DFT results

Formula  Symmetry  System  Theory  Result  observed
tetragonal AlAs$_3$Ga$_2$  #119  -  GFN1-xTB (tight binding)  B$_0$ 59 GPa  -
trigonal CdCuO$_4$Zn$_2$  #156  -  PET-OMat-S (machine-learned potential)  B$_0$ 114 GPa  -
rhombohedral Ga$_2$GeTe$_4$  #166  -1.5% uniaxial deformation along [0001]  rev-vdW-DF2  average strain perpendicular to the loading direction 0.288 %  -
monoclinic Ge$_3$O$_8$Si  #10  +1.6% uniaxial deformation along [001]  GGA-PBE  a-axis lattice constant 4.390 Å; b-axis lattice constant 2.846 Å; unit-cell parameter c 9.002 Å; density 5.522 g cm⁻³; avg. NN distance r$_{NN}$ 1.856 Å; distance from germanium to the closest atom in its first coordination shell 1.874 Å  -
tetragonal O$_6$PbRuSr$_2$  #87  -  SCAN  net magnetic moment μ 0.0 μB/atom  -
trigonal AlGa$_2$In$_3$N$_6$  #156  uniaxial [0001] strain of +1%, laterally clamped  GGA-PBEsol  avg. NN distance r$_{NN}$ 2.012 Å; distance from nitrogen to the closest atom in its first coordination shell 1.893 Å; longest N–X distance (X = first-shell neighbor) 2.183 Å  -
CaCu5-type LaNi$_5$  -  pressure: 8 GPa  vdW-DF  V/N 14 Å³ per atom  LaNi5 (P6/mmm) at ambient pressure: volume 14.46 Å³/atom (diffraction)
tetragonal HfRu$_2$Y  #123  -  PET-MAD-S 1.6 (machine-learned potential)  V/N 18 Å³ per atom  -
MoS$_2$  -  free-standing 2D crystal  GGA-PBE  average electron effective mass 0.46 m₀  -
alpha-OPb  #129  +2.25% biaxial strain parallel to (001), zero out-of-plane strain  rev-vdW-DF2  wavenumber of the lowest-lying optical phonon at the Brillouin zone centre (negative if imaginary) 79.07 cm-1  -
Sn2GeZnO4  -  sheet  GGA-PBEsol  a-axis lattice constant 4.110 Å; b-axis lattice constant 6.854 Å; avg. NN distance r$_{NN}$ 2.007 Å; vertical distance between the top and bottom atoms 2.368 Å  -
SrSeO4  F-43m  -  HSE06@PBE  calculated direct gap E$_g$,dir 4.755 eV  -
orthorhombic AuNa$_4$O$_5$V  #63  -  PBE+U  largest atomic spin magnetic moment 1.020 Bohr magnetons  -
triclinic AlAsBSb  #1  -  GGA-PBEsol  energy relative to the Pm ordering with 50% unlike pairs -55.29 meV atom⁻¹  -
tetragonal Cu$_2$KSe$_2$  #139  -  PET-OMat-S (machine-learned potential)  heat of formation -0.5 eV/atom  -
monoclinic FeO$_6$RuSb$_2$  #12  -  GGA-PBE  V/N 13 Å³ per atom  -
cubic Ag$_2$Na  #227  -  MACE-MPA-0 (machine-learned potential)  isotropic shear modulus μ (Hill approximation) 19.99 GPa; Hill Young's modulus E$_H$ 51.39 GPa; C$_{11}$ 59.01 GPa; C$_{12}$ 30.42 GPa; C$_{44}$ 25.02 GPa; Poisson's ratio (Hill) 0.286  -
orthorhombic MoO$_6$W  #38  (001) biaxial strain, ε = +2%  GW (G0W0@PBE)  calculated bandgap energy 2.2 eV  -
cubic Co$_2$Ta  #227  (111) biaxial strain, ε = +1%  PET-OMat-S (machine-learned potential)  V/N 13 Å³ per atom  unstrained Co2Ta (Fd-3m): volume 12.59 Å³/atom (diffraction)
orthorhombic MoO$_5$W  #38  -  revPBE  calculated bandgap energy 0.0 eV  -
rhombohedral BeS$_2$Zn  #160  -  r²SCAN  calculated direct gap E$_g$,dir 3.864 eV  -
monoclinic CN$_2$Zr$_3$  #12  +1% uniaxial deformation along [100]  GGA-PBE  a-axis lattice constant 17.18 Å; b-axis lattice constant 3.271 Å; unit-cell parameter c 5.666 Å; density 6.946 g cm⁻³; avg. NN distance r$_{NN}$ 2.304 Å; distance from carbon to the closest atom in its first coordination shell 2.292 Å  -
monoclinic Pb$_8$SiSn  #8  -  GGA-PBEsol  DOS near E$_F$ (about ±0.2 eV) 0.240 states/eV per atom  -
orthorhombic BaCu$_2$Se$_4$Sn  #40  (100) biaxial strain, ε = -1.6%  GGA-PBE  longest Se–X distance (X = first-shell neighbor) 2.611 Å  -
C15 ZrCo2  Fd-3m  no spin  PW91  DOS near E$_F$ (about ±0.2 eV) 1.300 states/eV per atom  -
trigonal MoSe$_7$TeW$_3$  #156  +3% uniaxial deformation along [1$\bar{1}$00]  rev-vdW-DF2  calculated bandgap energy 0.5 eV  -
PtCu2Al  R-3m  -  PET-OMat-S (machine-learned potential)  V/N 13 Å³ per atom  -
SeBr4  P212121  -  LDA  m$_h$* (harmonic average over directions) 1.966 m₀  -
BiSbSeTe2  Cm  -  PBE+D3(BJ)  heat of formation -0.2 eV/atom  -
tetragonal Si$_3$TiV$_4$  #140  -  GGA-PBE  V/N 13 Å³ per atom  -
orthorhombic Li$_2$O$_3$Si  #36  -  GGA-PBEsol  m$_h$* (harmonic average over directions) 2.357 m₀  -
Y2ScAlO6  Fm-3m  -  GGA-PBE  density 5.003 g cm⁻³; avg. NN distance r$_{NN}$ 2.042 Å; a-axis lattice constant 7.714 Å; average distance from the Sc site to its 6 nearest neighbors 2.006 Å  -